DFT results

| Crystal | Symmetry | Theory | Volume [Å³/atom] | expt. |
|---|---|---|---|---|
| NF3 | R3m, rhombohedral | r²SCAN | 15 | - |
| Ni2CoHf2MgSb2As | P3m1, trigonal | r²SCAN | 18 | - |
| NiFe3 | P4/mmm, tetragonal | r²SCAN | 12 | - |
| Rh2W | P21/m, monoclinic | r²SCAN | 14 | - |
| AlCsTe2 | C2/c, monoclinic | r2SCAN+rVV10 | 39 | - |
| OsMo4Ta3Hf4 | R3m, rhombohedral | r²SCAN | 18 | - |
| Ti3O4 | I41md, tetragonal | r2SCAN+U | 11 | - |
| Li2PdH2 | I4/mmm | r²SCAN | 10 | - |
| InSb2Se4I | C2/m, monoclinic | r²SCAN | 29 | - |
| AlBeSiO3N | Pca21, orthorhombic | r²SCAN | 10 | - |
| NbKSe2 | P63/mmc, hexagonal | r2SCAN+rVV10 | 23 | volume 22.34 Å³/atom (diffraction) |
| Ti3HfPb4O12 | I4mm, tetragonal | HSE | 14 | - |
| NbTaBaO6 | P2/m, monoclinic | r2SCANh | 14 | - |
| AlCo6Ge | P4/mmm, tetragonal | r²SCAN | 11 | - |
| PtWP | Pnma, orthorhombic | GGA-PBEsol | 14 | - |
| As2TeSe2 | R-3m | r2SCAN+D4 | 25 | - |
| Cu3Hf | Pmmn, orthorhombic | r²SCAN | 14 | - |
| Ga12HgCs4Sb6P4 | R-3, rhombohedral | r²SCAN | 26 | - |
| BaGeSi | Pnma | r²SCAN | 30 | - |
| WRe9Ru2Os3 | P-62m | r²SCAN | 14 | - |
| antifluorite Be2C | - | r2SCAN+rVV10 | 7 | volume 6.77 Å³/atom (diffraction) |
| ZnLuRbF6 | Pnma, orthorhombic | PBE0 | 16 | - |
| WTiZnO6 | P3, trigonal | HSE | 11 | - |
| NiMn2Ti3Sb3 | Imm2, orthorhombic | r²SCAN | 18 | - |